Calculated properties

| Crystal | Symmetry | System | Functional | Remark | Computed band gap [eV] | observed |
|---|---|---|---|---|---|---|
| Ca2HfZrS6 | Pmc21 | - | HSE06@PBE | - | 1.50 | - |
| trigonal ZrSeTe | P-3m1, no. 164 | 2D sheet, 1-layer-thick film | PBE+D3(BJ) | - | 0.00 | - |
| CdHfO3 | C2/m | - | HSE06@PBE | - | 3.86 | - |
| hexagonal Li3Bi(0001) surface | P63/mmc, no. 194 | slab thickness = 17.0 Å | HSE06+D3(BJ) | - | 1.11 | bulk Li3Bi (Fm-3m): band gap 0.7 eV (thermal gap) |
| orthorhombic TiVO4 | Pmn21, no. 31 | - | HSE06+D3(BJ)-ATM | - | 2.49 | - |
| trigonal PbSiC2(11-20) surface | P3m1, no. 156 | slab thickness = 5.1 Å | PBE | - | 0.00 | - |
| 1T-HfSe2 | - | 2D sheet, number of layers: 2 | rev-vdW-DF2 | - | 0.52 | bulk HfSe2 (1T octahedral layered, P-3m1): band gap 1.13 eV |
| YbTe | Fm-3m | (001) surface, 6.2 Å film | HSE03 | 4f levels left out | 2.50 | bulk YbTe (Fm-3m): band gap 2.0 eV |
| hexagonal TiO2 | P63/mmc, no. 194 | - | GW (G₀W₀@PBE) | - | 5.62 | TiO2 (phase not stated): band gap 3.0 eV (298 K) |
| monoclinic ordered Sn0.5Ge0.5SSe | Pm, no. 6 | 2D sheet, 1-layer-thick film | rev-vdW-DF2 | - | 0.36 | - |
| monoclinic NbW2Si6(1 1 0) surface | C2/m, no. 12 | slab thickness = 8.6 Å | PBEsol | - | 0.00 | - |
| zinc-blende Si0.5Ge0.5(1 1 0) surface | - | H-terminated 7.9 Å slab | HSE06 | - | 1.98 | Si0.5Ge0.5 (alloy, amorphous): optical gap 1.43 eV (film, hydrogenated a-Si,Ge:H, about 50 at.% Ge, magnetron sputtered, Tauc plot) |
| Au3CuSn4 | C2/m | (100) surface, 5.5 Å film | PBE | - | 0.00 | - |
| orthorhombic S | Pbam, no. 55 | - | PBE+D3(BJ) | - | 0.00 | S (Fddd): band gap 2.6 eV (300 K) |
| rhombohedral ordered Cd0.5Zn0.5S0.5Se0.5(11-20) surface | R3m, no. 160 | slab thickness = 12.0 Å | PBEsol | - | 1.43 | Cd0.5Zn0.5S0.5Se0.5 (wurtzite, P63mc): band gap 2.43 eV (film, 300 K, optical transmission) |
| NiAs-type CrSe | P63/mmc, no. 194 | - | BLYP | not the ground state | 0.00 | - |